First-principles data

Task: estimate the RPA@PBEsol result for cubic Co2Si (#225) (remark: doubtful: it includes the strain energy of another functional's geometry).
Answer: ΔE_f 0.0 eV/atom
As measured, Co2Si (Pnma) has a formation enthalpy of -123 kJ/mol, or -0.4249 eV/atom (powder, 298 K, Knudsen effusion mass spectrometry).

Task: estimate the LAK result for Mg2Sc3AlO8 (R-3m) (remark: doubtful: it includes the strain energy of another functional's geometry).
Answer: ΔE_f -3.5 eV/atom

Task: estimate the DFT (LDA) result for Hf4AuGeC2 (P-6m2) (remark: doubtful: it includes the strain energy of another functional's geometry).
Answer: ΔE_f -0.9 eV/atom

Q: What does DFT-PBEsol give for BaNi4O8 (R-3m)?
A: The ΔE_f is -1.2 eV/atom.

Task: estimate the DFT-PBEsol result for NiAgSn6 (R-3).
Answer: ΔE_f 0.0 eV/atom

Q: What does DFT-r2SCAN give for tetragonal AgIn3As2Te2 (#115)?
A: The ΔE_f is -0.4 eV/atom.

Task: estimate the SCAN result for monoclinic Zr4NiPt3Ge4 (#6) (remark: doubtful: it includes the strain energy of another functional's geometry).
Answer: ΔE_f -1.1 eV/atom

Q: What does SOGGA give for YV2Al4 (I4/mmm)?
A: The ΔE_f is -0.3 eV/atom.